Compound & Space group & Case & experiment & Method & Result \\
\hline
Cd₃InAlS₆ (cadmium indium aluminum sulfide) & R3m & in the Zn₃InAlS₆ lattice & - & evGW0@r²SCAN & calculated direct gap Eg,dir 0.935 eV \\
MgS & R3m & - & - & hybrid DFT (HSE06) & calculated direct gap Eg,dir 4.554 eV \\
MgZnS2 & P-4m2 & +2% biaxial strain in the (001) plane & - & hybrid DFT (HSE06) & calculated direct gap Eg,dir 3.537 eV \\
Zn₃ScAlS₆ (zinc scandium aluminum sulfide) & R3m & - & - & r²SCAN+D3(BJ) & calculated direct gap Eg,dir 1.382 eV \\
LiAgGa₂Se₄ (lithium silver gallium selenide) & I4̄ & - & Li0.5Ag0.5GaSe2 (alloy, I-42d): band gap 2.2 eV & PBEsol+D3(BJ) & calculated direct gap Eg,dir 1.216 eV \\
ordered In₀.₂₅Ga₀.₅Al₀.₂₅As & P3m1 & - & - & GW (G0W0 from HSE06) & calculated direct gap Eg,dir 1.378 eV \\
orthorhombic CsPbBr₃ & - & [100] axis strained uniaxially by -1.2% & - & TPSS & calculated direct gap Eg,dir 3.153 eV \\
ordered Mg₀.₂₅Cd₀.₂₅Zn₀.₅Te & R3m & - & - & hybrid DFT (HSE06) & calculated direct gap Eg,dir 1.859 eV \\
LuTaS₄ (lutetium tantalum sulfide) & C2/c & [001] axis strained uniaxially by +1% & - & hybrid DFT (HSE06) & calculated direct gap Eg,dir 1.414 eV; energy relative to the unstrained structure 0.879 meV atom⁻¹; uniaxial stress (+ tensile, − compressive) 1.339 GPa \\
Sr₂CdO₃ (strontium cadmium oxide) & Immm & in the Ca₂CdO₃ lattice & - & DFT (PBEsol) & calculated direct gap Eg,dir 2.862 eV \\
NaBrCl₂ & R3̄m & - & - & LDA (VWN) & calculated direct gap Eg,dir 2.320 eV \\
ordered Zn₀.₅Hg₀.₅PbO₃ & R3 & - & - & HSE12+SOC & calculated direct gap Eg,dir 0.913 eV \\
CdInPTe & R3m & - & - & hybrid DFT (HSE06) & calculated direct gap Eg,dir 0.557 eV; hole conductivity effective mass (directional harmonic mean) 0.169 m₀ \\
InAsO₄ & Cmmm & - & - & DFT (LDA) & calculated direct gap Eg,dir 0.278 eV \\
Ga₂Al₃P₃Bi₂ & Imm2 & - & - & hybrid DFT (HSE06) & calculated direct gap Eg,dir 0.893 eV \\
Ba₂AlTaO₆ (barium aluminum tantalum oxide) & Fm3̄m & - & - & evGW@r²SCAN & calculated direct gap Eg,dir 6.100 eV \\